First-principles data

Crystal & Symmetry & System & experiment & Theory & Remark & Electron band mass [m_e] \\
\hline
ZnSO₄ & F4̄3m & P = 6 GPa & - & DFT-PBE & - & 0.54 \\
Mg₄Cd₃O₇ & Imm2 & +0.5% uniaxial strain parallel to [010] & - & mBJ & - & 0.41 \\
Y3Sc2InN6 & Cm & - & - & AM05 & - & 0.24 \\
Al₂GaIn₃N₆ & P3m1 & - & - & vdW-DF-C09 & - & 0.11 \\
Cd₃MgS₄ & R3m & +0.8% uniaxial strain parallel to [0001] & - & DFT-PBEsol & doubtful: the differences between the cells may be largely numerical noise or rounding & 0.15 \\
ZnMgO₂ & P4̄m2 & (110) plane strained biaxially by -2.4%, remaining dimensions unchanged & - & PBE+D3(BJ) & - & 0.28 \\
spinel In₂CdS₄ & - & - & electron mass 0.19 m_e (single crystal, density-of-states mass from Seebeck and Hall measurements) & WC & - & 0.09 \\
SnHf₃O₈ & P4̄3m & - & - & MS2 & - & 0.66 \\
Al₃GaO₆ & R3 & +3% uniaxial strain parallel to [0001] & - & DFT-PBEsol & - & 0.37 \\
BiNaTe₂ & Fdd2 & - & - & DFT (r2SCAN) & - & 0.21 \\
Ti₂SrBaO₆ & P4/mmm & - & - & DFT-PBE & - & 0.59 \\
MgCd3S2Se2 & P3m1 & - & - & DFT-PBE & - & 0.12 \\